DFT results

Formula	Symmetry	System	Method	Calculated E_gap [eV]	experiment
Ge₅Si₁₁	No. 6	-	HSEsol	0.74	-
SiO₂	No. 33	uniaxial strain ∥ [001]: +3%, transverse dimensions constant	PW91	5.93	unstrained SiO2 (amorphous, fused silica): band gap = 9.0 eV (298 K)
NbRuS4	P21/c	at 5 GPa	WC	0.00	-
Ti	Fm-3m	+1.5% biaxial strain in the (110) plane	DFT-LDA	0.00	unstrained Ti (P63/mmc): band gap = 0 eV (a metal, no gap)
Ge₆SeTe₅	No. 8	biaxial ε∥ = +2%, (001) plane	DFT (PBEsol)	0.24	-
WGeSi	I4mm	-	revTPSS	0.00	-
Cu₂GaAlO₄	No. 164	biaxial ε∥ = +1.2%, (101̄0) plane	B3LYP	3.17	unstrained CuAl0.5Ga0.5O2 (alloy, R-3m): band gap = 2.84 eV (optical absorption)
Ca₂NH	No. 164	[112̄0]–[11̄00] shear strain: +4.5%	GW (G₀W₀@PBE)	2.37	-
Na₆Cl₅Br	No. 65	biaxial ε∥ = -0.5%, (010) plane	DFT (PBE)	4.82	-
ScInSiGeO7	P1	+2.4% biaxial strain in the (001) plane	revPBE	3.36	-
GeSnS2Se2	-	sheet, on the lattice of ZrSnS2Se2	DFT-LDA	0.32	-
Al₂AsP	No. 156	biaxially strained by +3% in the (101̄0) plane, cell otherwise fixed	GLLB-SC	2.68	-
GaAlAs₂	No. 156	-	DFT (PBE)	0.75	-
wurtzite ZnSe	No. 186	-	HSE06 hybrid DFT	2.30	band gap = 2.8 eV (wurtzite, 300 K, direct)
GeO₂	No. 92	-	DFT-LDA	3.45	GeO2 (rutile, P42/mnm): band gap = 4.68 eV (10 K, optical absorption)
MoSn₃S₈	No. 166	biaxial ε∥ = -1%, (0001) plane	DFT (PBE)	0.00	-
IrCuSbAs	No. 156	at the lattice parameters of CoCuSbAs	DFT (PBE)	0.00	-
CdInAlO₄	No. 160	biaxial ε∥ = +1.5%, (0001) plane	DFT-LDA	1.05	-
InSi₂VO₈	No. 119	-	PBEsol0	3.11	-
SnGeS2	Pmn21	-	GW (G₀W₀@PBE)	1.05	-
Hf2ZrS4Se2	-	sheet, +3.2% uniaxial strain along a shortest lattice vector, other dimensions held	HSE06@PBE	2.09	-
CoCuGeSi	No. 26	+1.2% [010] uniaxial strain	DFT (PBEsol)	0.00	-
Hf₂Zr₂NbN₅	No. 160	-	r2SCAN meta-GGA	0.00	-
MoReS₃Se	No. 156	biaxial ε∥ = +3%, (0001) plane	optB88-vdW	0.00	-
TiNb₂N₃	No. 164	-	SCAN	0.00	-
wurtzite AlN	No. 186	-	HSE06 hybrid DFT	5.55	band gap = 6.28 eV (wurtzite, 300 K)
Sc3Ga3AlN7	Cm	-	DFT (PBEsol)	1.06	-
Sr₃HfZr₂O₉	No. 65	-	DFT (PBEsol)	3.39	-
Sn₂Zn₃SeTe₄	No. 8	-	HSE06@PBE	0.49	-
YScAl₂N₄	No. 12	-	GW (G₀W₀@PBEsol)	1.76	-
LiBiTi₂O₆	No. 123	-	HSE06 hybrid DFT	3.50	-
MgGeN₂	No. 166	at the lattice parameters of MgSnN₂	PBE0@PBE	2.56	MgGeN2 (Pna21): band gap = 4.28 eV (film, optical transmittance)